- La3Al3N2O6 (Cm), neutral La-on-Al antisite (3-fold site), 28-site supercell: DFT (PBEsol) mean outward shift of the defect site's first shell of neighbours 0.176 Å, largest shift of a host atom 0.613 Å
- ordered Hf0.5Zr0.5S2 (P2/m): PBE+D3(BJ) volume 21.7 Å³ per atom
- InGaAlN3 (Cm): DFT (PBE) lattice constant a 12.24 Å, lattice constant b 3.288 Å, lattice constant c 7.806 Å
- Be3CuO4 (Amm2), N substituting for O (next to 4 Be), 1 in 16: DFT (PBE) density of states within about 0.4 eV of the Fermi level 0.326 states/eV per atom, spin polarisation near the Fermi level -51.16 %, net spin moment of the cell 4.961 μB, largest spin moment on one atom 0.652 μB
- φ-AgIn2 (I4/mcm): DFT (PBE) volume 23.3 Å³ per atom [experiment: volume 22.17 Å³/atom (diffraction)]
- In2SeS (P63mc), sheet, 2 layers: DFT (r2SCAN) (remark: doubtful) ionization potential 6.28 eV
- CsRbMg2Cl6 (P-6m2): DFT (PBEsol) hole mass (harmonic mean over directions) 2.088 m_e
- CoNiAs2 (Pnnm), (001) surface, 3.6-Å-thick slab: DFT (PBEsol) work function 4.92 eV